DFT results

Compound & Symmetry & Case & Method & Remark & Result & measured \\
\hline
SnGeBi4Te8 & - & free-standing 2D crystal & N12-SX & - & ionization energy 5.00 eV & - \\
Zr2TiVS8 & P-3m1 & neutral interstitial H, 36-atom supercell, elemental reference states & r2SCAN+D3(BJ) & doubtful: the cells may differ in a second way, such as a distortion that only some of them made, so their differences needn't come from the stated change & formation enthalpy 1.28 eV & - \\
LaScZn2 & P4/mmm & neutral interstitial O, supercell of 32 atoms & HSE06 & - & electronic DOS in a window of about ±0.4 eV centered on the Fermi energy 0.670 states/eV per atom & - \\
KHg4Bi3 & P4/mmm & - & SevenNet-l3i5 (machine-learned potential) & - & volume per atom 34.2 Å3/atom & - \\
Co4Ni5 & I4/mmm & (001) surface, 5.2 Å film & r2SCAN & - & nearest-neighbor distance averaged over all atoms 2.427 Å; slab thickness between the outermost nuclei 3.441 Å; shortest interatomic distance d_min 2.416 Å & - \\
Ti4InC2P (11-20) & P-6m2 & 7.8 Å thick & HSE06 & doubtful: it includes the strain energy of another functional's geometry & specific surface energy 2.33 J/m² & - \\
La2ScRh4P3 & P-4m2 & neutral La vacancy defect, 30-atom supercell, elemental reference states & PBEsol & - & formation enthalpy 3.87 eV & - \\
Ta4Ga2C (100) & Pbam & 10.8 Å thick & PBEsol & - & electronic DOS in a window of about ±0.2 eV centered on the Fermi energy 0.706 states/eV per atom & - \\
Sc3RhGa3Si2 (10-10) & P-62m & 22.6 Å thick & HSE06 & - & electronic DOS in a window of about ±0.2 eV centered on the Fermi energy 0.254 states/eV per atom & - \\
ZnIn2Se4 & P-42m & - & HSE06 & - & calculated largest spacing between adjacent energy levels near the Fermi level 1.815 eV; calculated gap between the highest occupied and lowest unoccupied levels 1.815 eV & ZnIn2Se4 (I-4): band gap = 1.82 eV \\
Ag3ICl2Br6 & C2/m & - & TASK & - & effective mass of electrons 0.29 m0 & - \\
TaW7 & P-4m2 & - & vdW-DF-cx & doubtful: it includes the strain energy of another functional's geometry & ΔE_mix vs. Pm-3n Ta and Pm-3n W -27.08 meV per atom & - \\
Mg15Si & P-6m2 & - & AM05 & - & electronic DOS in a window of about ±0.4 eV centered on the Fermi energy 0.404 states/eV per atom & - \\
Mg3Y3CuZn2 & P-62m & (10-10) surface, 19.2 Å film & HSE06 & - & calculated E_g 0.00 eV & - \\
WB & - & (100) slab, thickness of about 10 Å, with substitution of the outermost W by V & r2SCAN & - & magnetic moment per atom 0.24 μB/atom & - \\
ordered InAs0.5Sb0.5 & C2/m & - & r2SCAN & - & electronic DOS in a window of about ±0.2 eV centered on the Fermi energy 0.514 states/eV per atom & - \\
Fe4RuCo4Ni & Pm & - & TM & doubtful: it includes the strain energy of another functional's geometry & formation energy per atom 0.01 eV/atom & - \\
MnCu2Zn6 (010) & C2/m & 5.7 Å thick & HSE12 & not the ground state & magnetic moment per atom 0.48 μB/atom & - \\
Fe4Ni & - & (10-11) slab, ≈8-Å-thick layer, film plane {733} in the underlying cubic frame, outermost Fe exchanged for Mn & GAM & - & work function φ 3.92 eV & - \\
TaIr2RuSi2 & I4mm & - & r2SCAN & - & formation energy per atom -0.65 eV/atom & - \\
ZrZnInAl & Pmmm & neutral In vacancy defect, 32-atom supercell, elemental reference states & BEEF-vdW & doubtful: it includes the strain energy of another functional's geometry & formation enthalpy 1.06 eV & - \\
AgInHfS3 (010) & Cmcm & 22.5 Å thick & rMS-RPBEl & - & ionization energy 4.75 eV & - \\
InAl3P3Sb & R3m & - & r2SCAN & - & effective mass of electrons 0.34 m0 & - \\
Hf2ZrC3 & P-3m1 & neutral Zr vacancy defect, 36-atom supercell, elemental reference states & r2SCAN & - & formation enthalpy 9.79 eV & - \\